DFT results

WMoS4 in P-3m1, -0.5% biaxial strain in the (0001) plane
functional: PBE+D3(BJ)
out-of-plane strain normal to (0001): 0.168 %

Cs2CuInBr6 in Fm-3m
functional: hybrid DFT (HSE06)
calculated band gap: 0.36 eV

palladium gold tin antimonide (PdAuSn$_{4}$Sb$_{4}$) in C222, +2.4% uniaxial strain along [010]
functional: DFT-PBE
axial stress under uniaxial loading (tensile positive): 1.387 GPa

lanthanum yttrium tantalum sulfide (LaYTa$_{2}$S$_{8}$) in Cm
functional: DFT-PBE
atomic volume: 23.9 A^3/atom

CuSbPCl in P3m1, -1.5% biaxial strain in the (0001) plane
functional: revPBE+D3(BJ)
remark: doubtful: the k-points may have missed a band edge, or a crossing of bands
calculated band gap: 0.43 eV

delafossite AgLuO$_{2}$
functional: PET-OMat-S (machine-learned potential)
remark: without LO-TO splitting
highest phonon wavenumber at q = 0 (without LO–TO splitting): 599 cm⁻¹

tungsten oxide (WO$_{3}$) in P4/nmm, -0.8% biaxial strain in the (001) plane
functional: DFT (LDA)
a: 5.263 angstrom
cell parameter along the c axis: 3.901 angstrom
ρ$_{calc}$: 7.125 g/cm^3
avg. NN distance r$_{NN}$: 1.820 angstrom
min. W–1NN distance: 1.762 angstrom
d$_{max}$ from W to its first coordination shell: 2.140 angstrom
experiment: unstrained WO3 (P21/c): density 7.16 g/cm³; unstrained WO3 (tetragonal, P4/nmm): a = 5.25, c = 3.915 Å (above 700 °C)

TiZrHf$_{2}$Ba$_{4}$O$_{12}$ in I4mm, -1.5% uniaxial strain along [100]
functional: DFT-PBE
atomic volume: 14.4 A^3/atom

intermetallic TaPt$_{3}$ in Pmmn, -1% biaxial strain in the (001) plane
functional: EAM (force field)
atomic volume: 16.0 A^3/atom
experiment: unstrained TaPt3 (Pmmn): volume 15.39 Å³/atom (diffraction)

magnesium zinc oxide (Mg$_{2}$Zn$_{3}$O$_{5}$) in Cm, -1.2% biaxial strain in the (001) plane
functional: DFT-PBEsol
atomic volume: 11.7 A^3/atom

tantalum niobium carbide (TaNbC$_{2}$) in P-6
functional: r2SCAN+SOC
density of states N(E) averaged over approximately E$_{F}$ ± 0.4 eV: 0.451 states/eV per atom

intermetallic MnFe$_{2}$Ni$_{3}$ in C2/m, -1% biaxial strain in the (100) plane
functional: DFT-PBEsol
magnetic moment: 1.48 μB per atom

sodium nickel oxide (Na$_{6}$NiO$_{4}$) in Cmc2$_{1}$
functional: DFT (r2SCAN)
magnetic moment: 0.18 μB per atom

lithium palladium manganese fluoride (LiPdMnF$_{6}$) in P4$_{2}$nm
functional: PBE+U
largest local spin magnetic moment μ$_{spin}$: 4.590 μB

Cs2KYF6 in Fm-3m
functional: DFT (LDA)
ρ$_{calc}$: 4.360 g/cm^3
avg. NN distance r$_{NN}$: 2.389 angstrom
a: 9.180 angstrom
average nearest-neighbor distance at the 6-coordinate K site: 2.457 angstrom
experiment: a = 9.455 Å (single crystal, 293 K, single-crystal X-ray diffraction)

intermetallic RuNiAl$_{2}$ in P4/mmm, +0.8% uniaxial strain along [001]
functional: DFT-PBE
mean strain normal to the load axis: -0.221 %

ZnCd$_{3}$S$_{2}$Se$_{2}$ in Pm, -1.2% biaxial strain in the (001) plane
functional: DFT-PBEsol
harmonic mean of the directional hole effective masses: 0.216 m₀
strain energy per atom: 2.576 meV/atom
average in-plane stress (tensile positive): -1.227 GPa

manganese ruthenium platinum carbide (Mn$_{6}$RuPtC$_{2}$) in P4/mmm
functional: DFT-PBEsol
remark: doubtful
density of states N(E) averaged over approximately E$_{F}$ ± 0.2 eV: 0.692 states/eV per atom
spin polarisation near the Fermi level: 5.24 %
largest local spin magnetic moment μ$_{spin}$: 3.005 μB

intermetallic MoAl$_{12}$ in Im-3, +1.5% shear strain between [110] and [001]
functional: DFT-PBEsol
avg. NN distance r$_{NN}$: 2.715 angstrom
min. Mo–1NN distance: 2.706 angstrom
d$_{max}$ from Mo to its first coordination shell: 2.726 angstrom

ScPbAsI2 in P-6m2
functional: optB88-vdW
conduction-band effective mass: 1.03 m₀

tetragonal BaO$_{2}$ in I4/mmm, +2% biaxial strain in the (110) plane, other dimensions held
functional: DFT-PBEsol
calculated minimum direct band gap: 2.144 eV

Ga4C in R-3m, +0.5% biaxial strain in the (0001) plane
functional: DFT (r2SCAN)
atomic volume: 18.7 A^3/atom

GeSi$_{2}$N$_{4}$ in R3m, -1.2% uniaxial strain along [1-100]
functional: HSE06@PBE
calculated band gap: 3.74 eV

Nb$_{2}$Ta$_{2}$As$_{4}$SbP$_{3}$ in Cm, -1% biaxial strain in the (010) plane
functional: DFT-PBE
calculated band gap: 0.00 eV

intermetallic TaMoIr$_{3}$Co$_{3}$ in Amm2, -0.75% biaxial strain in the (010) plane
functional: DFT-PBEsol
density of states N(E) averaged over approximately E$_{F}$ ± 0.2 eV: 0.714 states/eV per atom
strain energy per atom: 3.012 meV/atom
average in-plane stress (tensile positive): -4.757 GPa

Ca2SnPBr3 in P4/mmm
functional: DFT-PBEsol
E$_{f}$: -1.42 eV/atom

PbSi7 in R3m
functional: MACE-MPA-0 (machine-learned potential)
atomic volume: 22.7 A^3/atom

Ag6SnSb in Pmm2, +2% biaxial strain in the (001) plane
functional: DFT-PBEsol
density of states N(E) averaged over approximately E$_{F}$ ± 0.2 eV: 0.252 states/eV per atom
average in-plane stress (tensile positive): 2.259 GPa

CuSbS$_{2}$ in Pnma, +1.8% shear strain between [100] and [001]
functional: DFT-PBEsol
conduction-band effective mass: 0.68 m₀

intermetallic TiNb$_{3}$Ir$_{8}$ in P-4m2
functional: DFT-PBE
calculated band gap: 0.00 eV

magnesium iodide (MgI$_{2}$), ultrathin sheet
functional: DFT-PBEsol
remark: without LO-TO splitting
highest phonon wavenumber at q = 0 (without LO–TO splitting): 321 cm⁻¹

intermetallic Fe$_{2}$Co$_{3}$Ga in P4/mmm
functional: DFT-PBE
density of states N(E) averaged over approximately E$_{F}$ ± 0.2 eV: 0.501 states/eV per atom
spin polarisation near the Fermi level: -30.29 %
largest local spin magnetic moment μ$_{spin}$: 2.769 μB